First-principles data

| crystal | space group | system | method | remark | result | measured |
|---|---|---|---|---|---|---|
| CdZnSSe | P3m1 | - | PET-MAD-S 1.6 (machine-learned potential) | - | volume 24.0 Å³/atom | - |
| F6 K1 Na1 Zn2 | #225 | +3% axial strain along [001] at fixed cross-section | DFT (PBE) | - | mean distance to the nearest neighbour 2.230 Å; shortest distance from K to its first shell of neighbours 2.897 Å; longest distance from K to its first shell of neighbours 2.940 Å | - |
| atokite (Pd$_3$Sn) | - | - | SevenNet-l3i5 (machine-learned potential) | - | volume 16.6 Å³/atom | volume = 15.61 Å³/atom (diffraction) |
| Pt1 Si4 Ti3 | #6 | +1.6% (001) biaxial strain | DFT (PBEsol) | - | lattice constant a 5.006 Å; lattice constant b 3.777 Å; lattice constant c 6.209 Å; density 6.384 g/cm³; mean distance to the nearest neighbour 2.491 Å; shortest distance from Si to its first shell of neighbours 2.458 Å | - |
| Ba2S3 | I41md | +1.5% uniaxial strain along [001] | GLLB-SC | doubtful | mean electron mass 0.69 m_e | - |
| Ba1 O6 Sr1 Ti2 | #160 | - | DFT (PBEsol) | - | lattice constant a 5.568 Å; lattice constant c 13.67 Å; density 5.654 g/cm³; mean distance to the nearest neighbour 2.057 Å | - |
| Be1 Cd2 Se3 | #156 | - | PET-OMAD-S (machine-learned potential) | - | shear modulus (Hill average) 18.54 GPa; Young's modulus (Hill average) 50.07 GPa; elastic constant C11 76.13 GPa; elastic constant C12 40.09 GPa; elastic constant C13 40.69 GPa; elastic constant C33 115.5 GPa | - |
| MgPb2Zn5Te8 | P3m1 | - | DFT (PBEsol) | doubtful: it includes the strain energy of another functional's geometry | energy of formation -0.34 eV/atom | - |